Calculated properties

Task: estimate the r2SCAN+rVV10 result for Co1 Cu1 H4 O4 in P-1, No. 2 (remark: doubtful: it includes the strain energy of another functional's geometry).
Answer: ΔH_f -0.98 eV atom⁻¹

Q: What does MS2 give for C1 Si1 in P3m1, No. 156?
A: The computed VBM–CBM gap is 2.06 eV.
In the lab, C1 Si1 (α (wurtzite), P63mc) shows a band gap of 3.3 eV (indirect).

Task: estimate the GGA-PBEsol result for SnGe2Si3N8 in Pm.
Answer: average electron effective mass 0.35 m_0

Q: What does LDA give for Al3 Ga1 N6 Sc2 in Cm, No. 8 (-1% strain applied along the [001] axis)?
A: The computed direct gap E_g,dir is 3.146 eV.

Q: What does GLLB-SC give for a 2D sheet of Se1 Te1 W1 (+4.8% equibiaxial in-plane strain)?
A: The computed VBM–CBM gap is 0.87 eV.

Q: What does GGA-PBE give for Ge1 Hf5 N8 in I-4, No. 82?
A: The hole conductivity effective mass (directional harmonic mean) is 1.676 m_0.

Q: What does PET-OMAD-S (machine-learned potential) give for Ga1 Ge1 Sb1 Te4 in I-4m2, No. 119 (remark: without LO-TO splitting)?
A: The highest-frequency Γ mode without LO–TO splitting is 144 1/cm.

Task: estimate the r²SCAN result for Ni1 Ru1 Si1 Sn1 in Pmn2_1, No. 31 (biaxial ε_∥ = +2.4%, (100) plane).
Answer: electronic DOS in a window of about ±0.2 eV centered on the Fermi energy 0.450 states/eV per atom

Task: estimate the PBE+D3 result for Br6 Cs2 Sn1 Zn1 in I4/m, No. 87 (remark: doubtful: it includes the strain energy of another functional's geometry).
Answer: ΔH_f -1.51 eV atom⁻¹

Task: estimate the GGA-PBE result for Nb1 O6 Sn1 Sr2 in C2/m, No. 12.
Answer: theoretical density 5.633 g cm⁻³, nearest-neighbor distance averaged over all atoms 2.132 Å, unit-cell parameter a 10.07 Å, b-axis lattice constant 5.843 Å, unit-cell edge length c 5.904 Å and conventional-cell β 124.9 deg

Q: What does GGA-PBEsol give for C2 Si1 V1 in Pm, No. 6 (using the HfSiC2 cell parameters)?
A: The electronic DOS in a window of about ±0.4 eV centered on the Fermi energy is 0.332 states/eV per atom.

Q: What does LDA give for Ge2 Si1 Sn1 in P3m1, No. 156 (biaxial ε_∥ = +0.8%, (0001) plane)?
A: The computed VBM–CBM gap is 0.00 eV.

Task: estimate the r²SCAN result for Si4 Ti3 Zr1 in Pm, No. 6 (biaxial ε_∥ = +0.5%, (001) plane).
Answer: volume 15.6 A^3/atom

Q: What does GGA-PBE give for Mn4SiGe3 in R3 (-3% biaxial strain in the (11-20) plane) (remark: doubtful: the run may have ended in a false, metastable or unconverged electronic or spin state)?
A: The total magnetic moment per atom is 0.53 μB per atom.

Task: estimate the r²SCAN result for Cd1 In2 Mg2 O8 Si1 in Cm, No. 8 (biaxial ε_∥ = +1.6%, (001) plane).
Answer: maximum first-shell bond length around silicon 1.814 Å and strain perpendicular to the (001) plane -1.840 %

Q: What does PET-OMat-S (machine-learned potential) give for a 2D sheet of Mo1 Te2 (-2.4% equibiaxial in-plane strain) (remark: without LO-TO splitting)?
A: The highest-frequency Γ mode without LO–TO splitting is 292 1/cm.

Task: estimate the RPBE result for Cd1 Mn1 O3 in I4/mcm, No. 140.
Answer: total magnetic moment per atom 0.00 μB per atom

Task: estimate the LDA result for Ni (AFM, alternating (001) planes).
Answer: theoretical density 9.767 g cm⁻³ and nearest-neighbor distance averaged over all atoms 2.416 Å
Experimentally, Ni (Fm-3m) has a density of 8.9 g/cm³ (fibre).

Task: estimate the r2SCANh result for wurtzite InN in P63mc.
Answer: computed direct gap E_g,dir 0.685 eV
Experiment gives InN (P63mc) a band gap of 0.69 eV.

Task: estimate the GGA-PBEsol result for Fe1 H2 Mn1 O4 in Pmc2_1, No. 26 (2 GPa).
Answer: volume 7.8 A^3/atom

Q: What does GGA-PBE give for NbV in Cmmm?
A: The unit-cell parameter a is 3.210 Å, the b-axis lattice constant is 4.639 Å, the unit-cell edge length c is 4.270 Å, the theoretical density is 7.514 g cm⁻³, the nearest-neighbor distance averaged over all atoms is 2.671 Å and the distance from vanadium to the closest atom in its first coordination shell is 2.671 Å.

Q: What does r²SCAN give for hexagonal TaSi2?
A: The electronic DOS in a window of about ±0.2 eV centered on the Fermi energy is 0.330 states/eV per atom, the G_H is 157.0 GPa, the VRH-averaged elastic modulus E is 371.8 GPa, the elastic tensor component C11 is 384.3 GPa, the elastic tensor component C12 is 75.22 GPa and the elastic tensor component C13 is 92.16 GPa.
In experiments on it, the shear modulus is 151 GPa (295 K, resonant ultrasound spectroscopy), the Young's modulus is 359 GPa (295 K, resonant ultrasound spectroscopy), the C11 is 375.3 GPa (resonant ultrasound spectroscopy), the C12 is 78.4 GPa (resonant ultrasound spectroscopy) and the C13 is 90.1 GPa (resonant ultrasound spectroscopy).

Task: estimate the PET-OMat-S (machine-learned potential) result for C1 N3 Nb4 in Pmm2, No. 25 (9 GPa).
Answer: volume 10.9 A^3/atom

Q: What does SevenNet-l3i5 (machine-learned potential) give for Lu1 O3 Y1 in P3m1, No. 156 (using the LaYO3 cell parameters)?
A: The lowest zone-centre optic mode frequency (negative when imaginary) is 50.48 1/cm.

Task: estimate the GGA-PBE result for Ni1 Si1 V1 in F-43m, No. 216 (+4.5% biaxial (111) strain at constant perpendicular cell length).
Answer: total magnetic moment per atom 0.32 μB per atom

Q: What does GGA-PBEsol give for monoclinic NaN3 (4.5 GPa)?
A: The total (electronic + ionic) dielectric constant is 4.4.
In experiments on NaN3 (R-3m) at ambient pressure, the static permittivity is 6.4.

Task: estimate the MACE-MPA-0 (machine-learned potential) result for Mg2 Nb1 O6 Y1 in Cc, No. 9.
Answer: G_H 32.85 GPa, VRH-averaged elastic modulus E 88.63 GPa, ν_VRH 0.349, polycrystalline longitudinal elastic wave velocity v_l 5.954 km/s, S-wave velocity of the polycrystalline material 2.867 km/s and Θ_D (elastic) 402.4 K

Task: estimate the PBE+D3 result for LiZnP in F-43m.
Answer: volume 15.3 A^3/atom
In the lab, it shows a volume of 16.08 Å³/atom (diffraction).

Q: What does GGA-PBEsol give for ZrTi3S8 in P-4m2?
A: The electronic DOS in a window of about ±0.4 eV centered on the Fermi energy is 0.251 states/eV per atom.

Task: estimate the MACE-MPA-0 (machine-learned potential) result for Si4 Ti3 V1 in Pmmm, No. 47 (biaxial ε_∥ = +0.5%, (001) plane).
Answer: total energy per atom referenced to zero strain 0.348 meV atom⁻¹ and mean in-plane stress (negative in compression) 0.789 GPa

Q: What does PBE+D3(BJ) give for Nb1 S4 Te4 W3 in P3m1, No. 156 (biaxial ε_∥ = -1.2%, (0001) plane) (remark: doubtful)?
A: The electronic DOS in a window of about ±0.4 eV centered on the Fermi energy is 0.280 states/eV per atom.

Task: estimate the LDA result for Mg1 Nb2 O6 Sr1 in P4/mmm, No. 123.
Answer: electronic DOS in a window of about ±0.2 eV centered on the Fermi energy 0.313 states/eV per atom